{"compound": "BaSe3S4", "space_group": "P3, No. 143", "method": "DFT-HSE06", "theoretical band gap [eV]": 2.2}
{"compound": "In2Ti6N7", "space_group": "R-3m, No. 166", "method": "DFT-r2SCAN", "theoretical band gap [eV]": 0.0}
{"compound": "Cu2GeTeS2", "space_group": "Imm2, No. 44", "method": "DFT-HSE06", "theoretical band gap [eV]": 1.1}
{"compound": "Ag2CuVO4", "space_group": "Cc, No. 9", "method": "DFT-r2SCAN", "theoretical band gap [eV]": 1.1}
{"compound": "Ag2BeSiO4", "space_group": "Pc", "method": "DFT-HSE06", "theoretical band gap [eV]": 2.6}
{"compound": "β-PtO2", "space_group": "Pnnm", "expt.": "PtO2 (P-3m1): band gap 1.8 eV (nanostructure, quoted from Jin et al.)", "method": "DFT-HSE06", "theoretical band gap [eV]": 2.0}
{"compound": "Dy2Ge2O7", "space_group": "Fd-3m", "method": "DFT-HSE06", "remark": "4f levels left out", "theoretical band gap [eV]": 5.2}
{"compound": "smithsonite (ZnCO3)", "space_group": "R-3c, No. 167", "method": "DFT-r2SCAN", "theoretical band gap [eV]": 4.4}
{"compound": "Gd16AgCu15O48", "space_group": "C2/m, No. 12", "method": "DFT-HSE06", "theoretical band gap [eV]": 1.5}
{"compound": "MnNbO5", "space_group": "P4/n, No. 85", "method": "r2SCAN+rVV10", "theoretical band gap [eV]": 1.2}
{"compound": "MgCO3", "space_group": "Cmcm", "method": "DFT-HSE06", "theoretical band gap [eV]": 6.4}
{"compound": "Tl2ThBr6", "space_group": "C2/c, No. 15", "method": "HSEsol", "theoretical band gap [eV]": 4.0}